Calculated properties

formula & symmetry & case & measured & theory & remark & calculated band gap [eV] \\
\hline
CuMg & P4mm & - & - & PBEsol & - & 0.00 \\
ε-InSe & P-6m2 & - & band gap = 1.31 eV (4 K, near-band-edge photoluminescence peak) & LDA & doubtful: the gap is so narrow that the bands may be crossed or inverted & 0.10 \\
Br4CaCd & P2/m & two-dimensional crystal, 2L & - & HSE06@PBE & - & 4.36 \\
GeSb2Se2Te2 & R3m & - & - & HSE06 & - & 0.18 \\